First-principles data

Within DFT-PBEsol, Au3Ga2B (space group Pmm2) (on the lattice of Ir3Ga2B) is found to have a density of states within about 0.2 eV of the Fermi energy of 0.297 states/eV per atom, a direction-averaged ωp of 6.059 eV and a bulk resistivity × MFP, directional mean of 11.47 10⁻¹⁶ Ω m².

Within DFT-r2SCAN, La2CdO2 (space group Fmmm) is found to have a lattice constant a of 5.926 Å, a lattice constant b of 5.929 Å, a lattice parameter c of 13.02 Å, a ρ of 6.133 g/cm^3, a mean NN distance of 2.642 Å and a mean separation ⟨d⟩ between cadmium and its 22 closest neighbors of 3.890 Å.

Within PBE0, LaCoH6 (space group R-3m) (-1.5% biaxial strain in the (0001) plane) is found to have a calculated direct band gap of 4.128 eV.

Within DFT-r2SCAN, ordered CoAlSi0.25Ge0.75 (space group I4mm) is found to have a ΔHf of -0.31 eV atom⁻¹.

AlI6Rh (space group C2) was studied in PBEsol+DMFT, where its calculated bandgap energy equals 1.69 eV.

Within DFT-PBEsol, Ga3B2P5 (space group Imm2) is found to have a bulk modulus B of 109 GPa.

Within DFT-r2SCAN, ordered WS0.75Se1.25 (space group P3m1) ((0001) plane strained biaxially by +2.4%, remaining dimensions unchanged) is found to have a calculated direct band gap of 0.477 eV.

Within AM05, Mg3RhSc2 (space group P4/mmm) is found to have a volume per atom of 20.5 Å³/atom.

Within DFT-PBEsol, IrSnTe (space group P21/c) is found to have a lowest zone-centre optic mode frequency (negative when imaginary) of 68.15 cm-1.

FeGa (space group Pm-3m) was studied in DFT-HSE06, where its volume per atom equals 13.8 Å³/atom. As measured, FeGa (R-3m) has a volume of 13.33 Å³/atom (diffraction).

ordered GaAs0.25Sb0.75 (space group P3m1) was studied in DFT-r2SCAN, where its density of states within about 0.2 eV of the Fermi energy equals 0.026 states/eV per atom.

Within DFT-HSE06, NiOZr3 (space group Cmcm) (remark: without LO-TO splitting) is found to have a top zone-centre optical mode of 432 cm-1.